First-principles data

Crystal & Symmetry & Functional & Result & experimental value \\
\hline
γ-magnesium orthogermanate & - & HSE & calculated least direct gap 5.25 eV; density 4.39 g/cm³ & density 4.38 g/cm³ (spinel); Mg2GeO4 (spinel, Fd-3m): optical gap 5.1 eV (film, spectroscopic ellipsometry) \\
CrZrO$_5$ & Pnma & HSE & calculated least direct gap 2.87 eV & - \\
Na$_4$Se$_2$S & P4$_2$/mcm & r²SCAN & calculated least direct gap 1.68 eV & - \\
Ca$_5$La$_2$O$_8$ & Immm & HSE & calculated least direct gap 4.23 eV & - \\
iron orthoniobate (FeNbO$_4$) & Cc & HSE & calculated least direct gap 3.47 eV; density 5.31 g/cm³; energy above competing phases 51 meV/atom & FeNbO4 (alloy, Pbcn): band gap 2.08 eV (photoelectrochemical spectral response) \\
RhBO$_3$ & R-3c & HSE & calculated least direct gap 3.28 eV; density 6.03 g/cm³; energy above competing phases -57 meV/atom & - \\
La2O(CO3)2 & P42/m & HSE & calculated least direct gap 5.64 eV & - \\
pyrope garnet Mg$_3$Al$_2$Si$_3$O$_{12}$ & - & HSE & calculated least direct gap 7.11 eV & band gap 8.7 eV (pyrope, 300 K, normal-incidence specular reflectance) \\
ZnIn$_2$SnN$_4$ & Pmn2$_1$ & HSE & calculated least direct gap 1.01 eV; calculated band gap with spin-orbit coupling 1.01 eV & - \\
CaAl$_2$ThO$_6$ & R32 & HSE & calculated least direct gap 6.68 eV; calculated band gap with spin-orbit coupling 6.54 eV & - \\
rhombohedral barium titanium oxide & - & HSE & calculated least direct gap 4.33 eV & BaTiO3 (P4mm): smallest direct gap 3.05 eV (298 K, optical absorption) \\
MgCdPtO$_4$ & Cc & HSE & calculated least direct gap 3.06 eV; calculated band gap with spin-orbit coupling 2.97 eV & - \\
CsSc$_3$O$_5$ & Pnma & HSE & calculated least direct gap 5.59 eV & - \\
Ir$_2$BiSb$_5$ & C2/m & HSE & calculated least direct gap 0.22 eV & - \\
GeTa$_2$O$_6$ & Cc & HSE & calculated least direct gap 3.35 eV; calculated band gap with spin-orbit coupling 3.28 eV & - \\
Y$_2$AgAlO$_5$ & P-6m2 & HSE & calculated least direct gap 4.74 eV & - \\